DFT (PBEsol) gives orthorhombic SnSiO4 (No. 20) a lattice parameter a of 7.192 angstrom, a unit-cell edge length b of 7.215 angstrom, a c lattice constant of 7.469 angstrom, a calculated density of 3.613 g/cc, an average nearest-neighbor distance of 1.693 angstrom and a shortest O–neighbor distance in the first coordination shell of 1.644 angstrom.
DFT (PBE) gives orthorhombic WTiO4 (No. 65) (+1.2% axial strain in the [100] direction) a computed electronic band gap of 0.00 eV.
vdW-DF-C09 predicts that tetragonal K2TaNbO6 (No. 99) (biaxially strained by -1% in the (001) plane) (remark: doubtful) has an average electron effective mass of 0.39 m_0.
WC gives tetragonal LuNi2Ge2 (No. 139) a density of states N(E) averaged over approximately EF ± 0.2 eV of 0.650 states/eV per atom.
PBE+D3(BJ) gives rhombohedral CdMg4S4Te (No. 160) (biaxially strained by +2% in the (0001) plane) a computed minimum direct band gap of 0.852 eV.
HSE06 hybrid DFT predicts that cubic MnS2 (No. 205) (-2.25% axial strain in the [111] direction) has a magnetic moment of 0.33 μB/atom.
DFT (PBE) gives rhombohedral V6W6Fe (No. 166) a lattice parameter a of 4.916 angstrom and a c lattice constant of 26.99 angstrom.
r2SCAN meta-GGA gives ferruccite (NaBF4) (Cmcm) an average volume per atom of 11.6 Å^3/atom. In the lab, it shows a volume of 12.11 Å³/atom (diffraction).
vdW-DF-cx predicts that cubic perovskite KNiF3 (biaxially strained by +3% in the (001) plane) has a maximum site-projected spin moment of 1.559 μB. In the lab, unstrained KNiF3 (cubic, Pm-3m) shows an ordered moment of 2.2 μB (for Ni, 4.2 K).
DFT (PBEsol) gives monoclinic MnAu (No. 12) (biaxially strained by -0.5% in the (100) plane) (remark: doubtful: a label or description may not fit the structure that was computed) an energy difference ΔE with respect to the unstrained lattice of 1.013 meV/atom and an average in-plane stress (tensile positive) of -1.673 GPa.
DFT (PBE) predicts that trigonal Mg6S3Te2Se (No. 157) ((0001) biaxial strain, ε∥ = +1%, ε⊥ = 0) has an energy difference ΔE with respect to the unstrained lattice of 1.698 meV/atom and an average in-plane stress (tensile positive) of 0.981 GPa.
RPBE gives hexagonal La5Sb3 (No. 193) (fixed La5Pb3 cell) a density of states N(E) averaged over approximately EF ± 0.4 eV of 1.164 states/eV per atom.